- RhSi₂ (Fm-3m): DFT (PBE) atomic volume 15.3 A^3/atom
- Li₂LaIrH₈ (P-3): HSE06 hybrid DFT calculated band gap 2.95 eV
- (001) Ba₂PtAg surface (P2₁/m): r2SCAN meta-GGA WF 2.02 eV
- HS–Si–O–Si(NH)–NH₂ surface dimer: r²SCAN ΔSCF with a full core hole shift of the oxygen 1s core level -0.63 eV, shift in 2p binding energy of the Si atom on the left 1.61 eV
- crystal of MoS₂ with niobium doping of 10^15.3 per cm³, thermally annealed at 650 °C following 675 °C growth at anion share 0.6 under hydrogen at 10^−0.5 bar: VASP (PBEsol with hybrid band edges) (remark: hydrogen from H2 or its compound with the anion, whichever gives it the lower chemical potential) log₁₀(p/cm⁻³) 15.20, acceptor ionisation energy 0.177 eV, log₁₀ of the solubility C_sol in cm⁻³ 20.21, chemical potential excess over saturation -1.43 eV
- La₃C₂O₂ (I4/mmm): the learned potential PET-MAD, at its own relaxed structure and not DFT's equilibrium volume predicted by a machine-learned interatomic potential 17.49 A^3/atom, formation energy from a machine learning potential at its own optimized geometries -1.906 eV atom⁻¹, formation energy with respect to competing phases, with relaxations and energies from the same ML interatomic potential 40 meV per atom
- Li2SnPoO6 (R3): r²SCAN+rVV10 total magnetic moment per atom 0.00 μB per atom
- TmTa₃S₆ (R32), face: (0 0 1): r2SCAN meta-GGA flatness of the equilibrium crystal habit 1.15, equilibrium crystal shape (ECS) elongation 1, degree of sphericity of the equilibrium crystal habit 0.93, relative area of the {001} form in the equilibrium morphology 21 %
- Rh₆PbAs₄ (P-6m2): r2SCAN meta-GGA E_f -0.44 eV atom⁻¹
- LiZn₂InO₄ (I-4): HSE06 hybrid DFT calculated minimum vertical gap between the valence and conduction bands 2.70 eV
- ThCr2Si2-type SmIr₂Si₂: r2SCAN meta-GGA ρ 11.71 g/cc, formation energy ΔEcp relative to the most competing phases -108 meV per atom, density of states at the Fermi energy 0.39 per eV per atom
- Ca₂(O₂)Cl₂ (C2/m): optB86b-vdW E_f -2.41 eV atom⁻¹
- Ba₂Bi₂O₅ (P2₁/c): an optimally tuned hybrid (PBE-based, with a spin-orbit correction) min. direct gap minus Eg (optimally tuned hybrid DFT) 0.11 eV
- Sc2O2Se (P-3m1): r²SCAN+rVV10 atomic volume 14.2 A^3/atom
- (100) HfV₂ surface (I4₁/amd): r2SCAN meta-GGA surface energy per unit area 2.17 J/m²
- Hf₂N₂Te (I4/mmm): HSE06 hybrid DFT calculated minimum vertical gap between the valence and conduction bands 1.82 eV
- RbCu₂I₃ (Cmcm): r²SCAN+rVV10 ρ 4.97 g/cc, formation energy ΔEcp relative to the most competing phases 12 meV per atom, cohesive energy per atom 2.93 eV atom⁻¹
- La–vacancy complex in HfO₂ with the vacancy on an adjacent fourfold site at Δμ(O) = −4.5 eV: our DFT code (r²SCAN, Freysoldt) thermal trap depth (1st electron) 1.83 eV, U parameter of the defect centre 0.667 eV
- Si, doped with 10^20.4 cm⁻³ Ga, grown at 900 °C: VASP (PBEsol with hybrid band edges) log₁₀(p/cm⁻³) 20.38, common logarithm of the compensating charge per cubic centimetre 18.66, log₁₀ of the solubility C_sol in cm⁻³ 19.47, chemical potential excess over saturation 0.452 eV
- (0001) BaLa₂Au₃Ge₃ surface (P-6m2): DFT (PBE) WF 1.65 eV
- (100) Ba₃Ir₂Ga₂ surface (C2/m): r2SCAN meta-GGA surface energy per unit area 0.27 J/m²
- GaSb, doped with 10^19.5 cm⁻³ Zn, grown at 700 °C with anion share 1 and 10^−3 bar of hydrogen, annealed at 350 °C: HSE (33% exact exchange) with PBEsol spin-orbit shift acceptor ionisation energy 0.0106 eV
- ZrTiN₂ (R-3m), compare: mixture: RPBE against the same mixture RPBE energy relative to the mixture of competing phases 44 meV per atom
- NaLi₃H₄ (Cmmm): r2SCAN meta-GGA atomic volume 9.6 A^3/atom
- (101) γ-TiAl surface: DFT (PBE) WF 4.28 eV
- LaCrGe₃ (P6₃/mmc): DFT (PBE) maximum atomic magnetic moment μ_max 1.45 μB, saturation magnetic polarisation Js 0.15 T, magnitude of the spin polarization at the Fermi level 63 %, magnetic energy difference ΔE = E_other − EFM (lowest-energy other order) 5 meV per magnetic atom [expt.: ordered moment = 1.22 μB (for Cr, by neutron diffraction), saturation moment per atom = 0.24 μB (hexagonal, magnetization)]
- MoSe2, doped with 10^15.8 cm⁻³ As, grown at 1100 °C with anion share 0.7: VASP (PBEsol with hybrid band edges) log₁₀(p/cm⁻³) 15.36, chemical potential excess over saturation -0.942 eV
- 10 µm thick 2H-BP layer with a doping concentration of 3.5 × 10¹⁵ cm⁻³: DFT (PBEsol) energy relative to the constituent binaries 7.2 meV per atom
- layer of silicon 20 nm thick, doped with 7.5×10²⁰ cm⁻³ phosphorus on a substrate with 1×10¹⁸ cm⁻³ boron and held at 1250 °C for 0.0054 s with the interstitial concentration scaled by a factor of 0.4: r²SCAN solubility by mass action in a pair-diffusion simulation N_active at the surface 30.7 10¹⁹ cm⁻³
- (211) CuHg₃Te₄ surface (I-42m): DFT (PBE) surface energy per unit area 0.18 J/m²
- cubic K₂SnBr₆ (Fm-3m): HSE06 hybrid DFT calculated band gap 2.26 eV
- CaHgO₂ (R-3m), start: r²SCAN: GW (G₀W₀@r²SCAN) calculated band gap 4.37 eV